MgH₂Se₂O₆ (P2₁/c, No. 14)
functional: r²SCAN
average volume per atom: 12.1 Å³/atom

rock-salt VH (Fm-3m), (100) surface
functional: r²SCAN
surface formation energy: 1.74 J m⁻²

InPdLa (P6̄2m, No. 189)
functional: r²SCAN
mass density: 8.23 g/cm^3
decomposition energy (negative if stable): -45 meV atom⁻¹
E_coh per atom: 4.36 eV per atom
total DOS at the Fermi energy: 0.91 per eV per atom

TiAsTe (Immm, No. 71), (010) surface
functional: r²SCAN
work function φ: 4.96 eV

Mo₆AuS₈ (R3̄, No. 148), compare: mixture
functional: BEEF-vdW
E_f (BEEF-vdW): -0.609 eV per atom
formation energy uncertainty from the BEEF-vdW ensemble: 0.091 eV per atom
ensemble spread of the energy of decomposition into competing phases: 43 meV atom⁻¹
fraction of the ensemble in which it is lower in energy than the mixture of competing phases: 4 %

K₃Br₂Cl (I4/mmm, No. 139)
functional: r²SCAN
mass density: 2.51 g/cm^3
decomposition energy (negative if stable): 6 meV atom⁻¹
E_coh per atom: 3.15 eV per atom

U₂Bi₂Pb₂O₁₁ (Pm, No. 6)
functional: r²SCAN
E_f: -2.21 eV per atom

AlInS₃ (P6₁, No. 169)
functional: HSE
calculated direct band gap: 3.55 eV
mass density: 3.29 g/cm^3
decomposition energy (negative if stable): -16 meV atom⁻¹

YSiAs2F13 (P1)
functional: r2SCAN with spin-orbit coupling
r2SCAN spin splitting at the valence band maximum: 3 meV
α_R (VBM, r2SCAN): 0.03 eV Å
r2SCAN spin splitting at the conduction band minimum: 11 meV
α_R (CBM, r2SCAN): 0.06 eV Å
proportion of conduction band edge spin polarization along one axis, r2SCAN meta-GGA: 69 %

Au₂CsGe₂ (Cmcm, No. 63), (001) surface
functional: GGA-PBE
work function φ: 1.16 eV

MoTl₂O₆ (I4̄2m, No. 121)
functional: a learned potential, on a structure that the potential relaxed and DFT didn't
equilibrium volume V_0 from ML force field relaxation only (no DFT relaxation): 13.63 Å³/atom
MLIP formation energy (MLIP-relaxed structure, no DFT relaxation): -1.272 eV per atom
machine-learned force field energy above the hull of competing phases (MLFF-optimised geometry, not optimised by DFT): 55 meV atom⁻¹

Bi₂GeTe₄ (R3̄m, No. 166)
functional: r²SCAN
average volume per atom: 33.7 Å³/atom
measured: volume 29.61 Å³/atom (diffraction)